Calculated properties

With AM05, we obtain for cubic MoNb in Pm3̄m a cell volume per atom of 16 Å³ per atom.

Calculations on chalcopyrite silver aluminium telluride with PBE+D3 yield a cell volume per atom of 31 Å³ per atom. In the lab, it shows a volume of 29.31 Å³/atom (diffraction).

With optB86b-vdW, we obtain for B2 CaPd a cell volume per atom of 21 Å³ per atom.

Calculations on Cr2B in I4/mcm with PBEsol yield a cell volume per atom of 9 Å³ per atom. Experiment gives it a volume of 9.67 Å³/atom (diffraction).

Calculations on AlCTi₂ MAX phase in P6₃/mmc ((0001) plane strained biaxially by +3%) with PBEsol yield a cell volume per atom of 14 Å³ per atom.

With PBEsol, we obtain for cubic CsF₄K₃ in Pm3̄m a cell volume per atom of 21 Å³ per atom.

With PBEsol, we obtain for zinc-blende GaP in F-43m a cell volume per atom of 20 Å³ per atom. Experimentally, GaP (F-43m) has a volume of 20.24 Å³/atom (diffraction).

Calculations on AlCNb₂ MAX phase in P6₃/mmc with SevenNet-0 (machine-learned potential) yield a cell volume per atom of 15 Å³ per atom.

With r²SCAN, we obtain for CaC2-I in I4/mmm a cell volume per atom of 16 Å³ per atom. Experimentally, CaC2 (P-1) has a volume of 16.32 Å³/atom (diffraction).

With PET-MAD-S 1.6 (machine-learned potential), we obtain for CaF2-type cobalt disilicide (uniaxial [110] strain of -1%) a cell volume per atom of 12 Å³ per atom. Experimentally, unstrained CoSi2 (Fm-3m) has a volume of 12.87 Å³/atom (diffraction).

With PBEsol, we obtain for marcasite iron ditelluride in Pnnm a cell volume per atom of 20 Å³ per atom. Experimentally, it has a volume of 21.44 Å³/atom (diffraction).

Calculations on cooperite (platinum monosulfide) ((001) plane strained biaxially by -1%) with GFN1-xTB (tight binding) (remark: doubtful: it relaxed to a cell whose proportions differ from the given one's by over 8%) yield a cell volume per atom of 18 Å³ per atom. Experiment gives unstrained PtS (P42/mmc) a volume of 18.36 Å³/atom (diffraction).

Calculations on Pt7Li in Fm-3m with GFN1-xTB (tight binding) yield a cell volume per atom of 16 Å³ per atom. Measurements on it find a volume of 14.41 Å³/atom (diffraction).

Calculations on hexagonal zirconium diphosphide in P6/mmm with PBEsol yield a cell volume per atom of 16 Å³ per atom. In experiments on ZrP2 (Pnma), the volume is 16.69 Å³/atom (diffraction).

With EAM (force field), we obtain for bcc tantalum metal a cell volume per atom of 18 Å³ per atom. In experiments on it, the volume is 18.01 Å³/atom (diffraction).

Calculations on hexagonal MoN₂Nb in P6₃/mmc with r²SCAN yield a cell volume per atom of 10 Å³ per atom.

With PBEsol, we obtain for tetragonal Co₂Si₂Zr in I4/mmm (under 15 GPa) a cell volume per atom of 12 Å³ per atom.

Calculations on orthorhombic N₄NbTi₃ in Cmmm with MACE-MPA-0 (machine-learned potential) yield a cell volume per atom of 10 Å³ per atom.

With PET-MAD-S 1.6 (machine-learned potential), we obtain for RbTlO2 in R-3m a cell volume per atom of 17 Å³ per atom.

With r²SCAN, we obtain for zinc-blende CdTe in F-43m (-1.5% biaxial strain in the (001) plane) a cell volume per atom of 35 Å³ per atom. Experimentally, unstrained CdTe (F-43m) has a volume of 34.01 Å³/atom (diffraction).

Calculations on rock-salt niobium monocarbide in Fm3̄m with r²SCAN yield a cell volume per atom of 11 Å³ per atom. Experiment gives it a volume of 11.16 Å³/atom (diffraction).

Calculations on Li2O in Fm-3m (+1.2% biaxial strain in the (111) plane) with rigid-ion Morse (force field) yield a cell volume per atom of 8 Å³ per atom. In experiments on unstrained Li2O (Fm-3m), the volume is 8.22 Å³/atom (diffraction).

Calculations on A15 Mo3Os in Pm-3n with WC yield a cell volume per atom of 15 Å³ per atom. As measured, it has a volume of 15.34 Å³/atom (diffraction).

Calculations on hcp yttrium in P6₃/mmc with PET-OMAD-S (machine-learned potential) yield a cell volume per atom of 31 Å³ per atom. Experimentally, it has a volume of 33.79 Å³/atom (diffraction).